First-principles data

compound & space group & functional & remark & E$_f$ [eV/atom] & expt. \\
\hline
InGa3Al2Sb6 & P3m1 & PET-OMat-S (machine-learned potential) & - & -0.1 & - \\
SrCaMoWO$_8$ & I$\bar{4}$, #82 & PBEsol & doubtful: it includes the strain energy of another functional's geometry & -2.7 & - \\
Mn$_2$Fe$_2$Co & C2/m, #12 & WC & doubtful: it includes the strain energy of another functional's geometry & 0.1 & - \\
Ta$_2$GaAg$_5$ & P$\bar{4}$m2, #115 & MACE-MPA-0 (machine-learned potential) & - & 0.4 & - \\
LaGa$_2$ & Imma, #74 & optB86b-vdW & doubtful: it includes the strain energy of another functional's geometry & -0.7 & LaGa2 (P6/mmm): formation enthalpy = -207 kJ/mol (298.15 K, liquid gallium solution calorimetry) \\
BaSr$_7$Zn$_4$S$_{12}$ & Pm, #6 & PET-MAD-S 1.6+D3(BJ) (machine-learned potential) & - & -2.1 & - \\
TiCoSi4 & Amm2 & r2SCAN+rVV10 & doubtful: it includes the strain energy of another functional's geometry & -0.2 & - \\
Ti$_3$Co$_2$Si$_3$ & Cmcm, #63 & PBEsol & doubtful: it includes the strain energy of another functional's geometry & -0.8 & - \\